LDA predicts that Te in C2/m, #12 has a V/N of 31 Å3/atom. Measurements on Te (P3121) find a volume of 33.99 Å³/atom (diffraction).
LDA gives ordered Sn₀.₂₅Ge₀.₇₅Se₀.₇₅Te₀.₂₅ in Pm, #6 a V/N of 24 Å3/atom.
GGA-PBEsol predicts that beta-Ti3Au in Pm-3n (+2% biaxial strain in the (001) plane) has a V/N of 16 Å3/atom. Experiment gives unstrained Ti3Au (Pm-3n) a volume of 16.54 Å³/atom (diffraction).
GGA-PBE gives SrY₂Si₂ in P4mm, #99 (uniaxial strain ∥ [001]: +2%) a V/N of 37 Å3/atom.
MACE-MPA-0 (machine-learned potential) predicts that MoGeSi in P4mm has a V/N of 15 Å3/atom.
r²SCAN gives ThSbTe in P4/nmm, #129 a V/N of 30 Å3/atom.
GGA-PBE gives IrCo₂ in P3m1, #156 (biaxially strained by -1% in the (0001) plane) a V/N of 12 Å3/atom.
GGA-PBEsol gives Ba3O2Se in P-3m1 a V/N of 25 Å3/atom.
GGA-PBE gives NiAgAl₂ in R3m, #160 a V/N of 15 Å3/atom.
GGA-PBE gives Pb3Hf2NbO9 in P4/mmm a V/N of 14 Å3/atom.
rev-vdW-DF2 gives RuO₄ in C2/c, #15 (biaxially strained by -0.75% in the (100) plane) a V/N of 15 Å3/atom.
GGA-PBEsol predicts that TiVSiGe in Pmm2 has a V/N of 14 Å3/atom.
r²SCAN gives TiSiC₂ in P3m1, #156 (uniaxial strain ∥ [0001]: +1%) a V/N of 12 Å3/atom.
EAM (force field) gives TaW₃Mo₃ in Cm, #8 (biaxially strained by -0.5% in the (001) plane) a V/N of 16 Å3/atom.
GGA-PBEsol predicts that MgZn2-type ThMn₂ has a V/N of 16 Å3/atom.
LDA predicts that ordered Zr₀.₅Ti₀.₅N in P-6m2, #187 (biaxially strained by -0.75% in the (0001) plane) has a V/N of 10 Å3/atom.
GGA-PBE gives TaNbO₅ in Pmc2₁, #26 (uniaxial strain ∥ [010]: +1.5%) a V/N of 18 Å3/atom.
MACE-MPA-0 (machine-learned potential) predicts that La₂ScAlO₆ in R-3, #148 has a V/N of 12 Å3/atom.
GGA-PBE predicts that Ba₂Ca₃Fe₃Al₆ in R3m, #160 has a V/N of 23 Å3/atom.
PET-OMat-S (machine-learned potential) predicts that AgBiO₃ in R-3, #148 (uniaxial strain ∥ [0001]: +2.4%) has a V/N of 16 Å3/atom. In experiments on unstrained AgBiO3 (R-3), the volume is 14.81 Å³/atom (diffraction).
GGA-PBE gives Sr₃SnTi₂O₉ in P4/mmm, #123 a V/N of 13 Å3/atom.
GGA-PBEsol gives Mo₃Ru₆Ni in P3m1, #156 (uniaxial strain ∥ [1-100]: +1.5%) a V/N of 14 Å3/atom.
WC predicts that Co3Ru2Si10 in I4/mmm has a V/N of 14 Å3/atom.
GGA-PBE gives LiAlO₂ in R-3m, #166 a V/N of 10 Å3/atom. In the lab, LiAlO2 (P41212) shows a volume of 10.52 Å³/atom (diffraction).